crystal & space group & system & experiment & theory & remark & maximum zone-center phonon frequency (no LO-TO splitting) [1/cm] \\
\hline
Ti2MoSn & P4/mmm & - & - & PBEsol & without LO-TO splitting & 285 \\
AuAsCO & P2_1/m, #11 & - & - & LDA & without LO-TO splitting & 1909 \\
Rh3Ga & Pm-3m, #221 & - & - & HSE06 & without LO-TO splitting & 232 \\
Mg2Hg4Se5Te & P3m1, #156 & on the lattice of Mg2Cd4Se5Te & - & PBEsol & without LO-TO splitting & 285 \\
Na2CdZn3AlGaS8 & P1, #1 & - & - & PBEsol & without LO-TO splitting & 444 \\
CeCoGe3 & I4mm, #107 & +1% uniaxial strain along [100] & - & r2SCAN & without LO-TO splitting & 303 \\
BaCaAs2 & P-6m2, #187 & -1% uniaxial strain along [1-100] & - & r2SCAN & without LO-TO splitting & 229 \\
HgTe & F-43m & -1% uniaxial strain along [110] & HgTe (zinc blende, F-43m): highest zone-centre phonon = 116 cm⁻¹ (film, 1.5 K, resonant Raman scattering) & r2SCAN & without LO-TO splitting & 102 \\
RbMgZnBO3Br2 & R3, #146 & on the lattice of KMgZnBO3Br2 & - & PBEsol & without LO-TO splitting & 1263 \\
Ti2NbSi2 & P4/mbm & - & - & PBEsol & without LO-TO splitting & 473 \\
LaY3Pd4O10 & Pm, #6 & +1.2% biaxial strain in the (001) plane & - & r2SCAN & without LO-TO splitting & 599 \\
Ta2Ti3C2N3 & P-6m2, #187 & - & - & PBEsol & without LO-TO splitting & 684 \\
Pb5SSe2Te2 & R3m & - & - & MACE-MPA-0 (machine-learned potential) & without LO-TO splitting & 211 \\
Zn2SeTe & I-42d, #122 & - & - & PET-OMAD-S (machine-learned potential) & without LO-TO splitting & 212 \\
Sb4GaP4As & Imm2 & - & - & PET-OMat-S (machine-learned potential) & without LO-TO splitting & 309 \\
Be2Hg2STe3 & Pmm2, #25 & -1% biaxial strain in the (001) plane & - & PBEsol & without LO-TO splitting & 493 \\
BaPt2Cu2 & I4/mmm, #139 & - & - & HSE06 & without LO-TO splitting & 164 \\
BeZn3O4 & I-42m, #121 & - & - & HSE06 & without LO-TO splitting & 667 \\
B20 RuGe & - & -3% uniaxial strain along [001], other dimensions held & - & PET-OMat-S (machine-learned potential) & without LO-TO splitting & 300 \\
MgBiSbF12 & P1, #1 & - & - & PET-OMat-S+D3(BJ) (machine-learned potential) & without LO-TO splitting & 672 \\
Ti3N4 & Pnma, #62 & - & - & PBEsol & without LO-TO splitting & 789 \\
Nb2NiAl8 & P4/mmm, #123 & - & - & HSE06 & without LO-TO splitting & 375 \\
SiO2 & I-42d & - & SiO2 (P42/mnm): highest zone-centre phonon = 966.2 cm⁻¹ (Raman) & PBEsol & without LO-TO splitting & 1102 \\
Sn4SSe3 & Pmmm, #47 & - & - & PET-MAD-S 1.6 (machine-learned potential) & without LO-TO splitting & 165 \\
HfZrTiS6 & Cm, #8 & - & - & rVV10 & without LO-TO splitting & 334 \\
Si3Se4 & Pbam, #55 & - & - & LDA & doubtful: it relaxed to a cell whose proportions differ from the given one's by over 8%; without LO-TO splitting & 385 \\
Pb4SiGe5 & Cm, #8 & on the lattice of Sn4SiGe5 & - & PET-OMat-S (machine-learned potential) & without LO-TO splitting & 359 \\
HfTe2 & P6_3mc, #186 & - & - & optB88-vdW & without LO-TO splitting & 177 \\
CaLaCoCu & Amm2, #38 & on the lattice of CaLaIrCu & - & PBEsol & without LO-TO splitting & 179 \\
Hf5Cd & P4/mmm & - & - & r2SCAN & without LO-TO splitting & 143 \\
ZrAuAl & P6_3/mmc, #194 & +3% uniaxial strain along [11-20] & - & HSEsol & without LO-TO splitting & 333 \\
ScSi2NbO8 & I-4, #82 & - & - & PBEsol & without LO-TO splitting & 874 \\